DFT results

At the GGA-PBEsol level, K2HfF4BrCl in Cm shows a volume per atom of 22 Å³/atom.
According to PET-MAD-S 1.6+D3(BJ) (machine-learned potential), ordered Sc0.5In0.5N in R3m (ε_[0001] = +0.75%, uniaxial) has a volume per atom of 15 Å³/atom.
According to GGA-PBEsol, CaBi2ZrO6 in R3 has a volume per atom of 15 Å³/atom.
At the rev-vdW-DF2 level, gallium selenide in P63/mmc shows a volume per atom of 25 Å³/atom. In experiments on GaSe (P-6m2), the volume is 24.14 Å³/atom (diffraction).
According to MS2, HfSc2B6 in P6/mmm has a volume per atom of 10 Å³/atom.
According to HSE, MgLu3Y2 in P4/mmm has a volume per atom of 30 Å³/atom.
At the HSE06+D3(BJ) level, POFCl2 in P21/c (at 6 GPa) shows a volume per atom of 16 Å³/atom.
At the r²SCAN level, Y2Cu2Ga in Cmmm shows a volume per atom of 20 Å³/atom.
According to HSE, ordered Cs0.5Rb0.5HCl2 in I422 has a volume per atom of 29 Å³/atom.
According to GGA-PBEsol, ordered LaCo2BSi0.5Ge0.5 in Amm2 has a volume per atom of 15 Å³/atom.
At the optB88-vdW level, SrMgPt2Sn in I-4m2 shows a volume per atom of 23 Å³/atom.
According to r²SCAN, Li4HCl2Br in P2/m has a volume per atom of 17 Å³/atom.